Simulation summary

AlBN₂ in R3̄m, No. 166 was studied in DFT (r2SCAN), where its ΔHf equals -1.1 eV atom⁻¹.

Within r2SCAN+rVV10, RhVS₄ in C2/m, No. 12 is found to have a ρ of 3.91 g/cm3, an E_hull (compound itself excluded from the hull) of 126 meV atom⁻¹ and a cohesive energy (E_coh) of 4.56 eV atom⁻¹.

columbite TiO₂ was studied in DFT (r2SCAN), where its calculated energy band gap equals 3.0 eV. In experiments on TiO2 (Pbcn), the optical gap is 3.18 eV (nanostructure, roughly, taken as an indirect gap, at an unstated temperature, by EELS and diffuse reflectance, on a nanocrystalline powder).

Within DFT (r2SCAN), Zn₃Fe₂SiS₈ in Pc, No. 7 is found to have a ΔHf of -0.7 eV atom⁻¹.

GaAsO₃ in R3̄, No. 148 was studied in r2SCAN+rVV10, where its V/N equals 13 Å3/atom.

Within the RPA on formation and cohesion (on r2SCAN's orbitals), luzonite-type InGa3P4 in P-43m is found to have a RPA cohesive energy of 3.45 eV atom⁻¹.

Within DFT (r2SCAN), Ba2RuNbO6 in Pm-3m is found to have a largest local moment of 0.97 μ_B, a saturation magnetization of 0.09 T, an absolute value of the spin polarization at EF of 100 % and a FM stabilisation energy against the most favourable competing order of 23 meV per magnetic atom.

Mn₄Cu₂AlGe in I4mm, No. 107 was studied in DFT (r2SCAN), where its V/N equals 13 Å3/atom.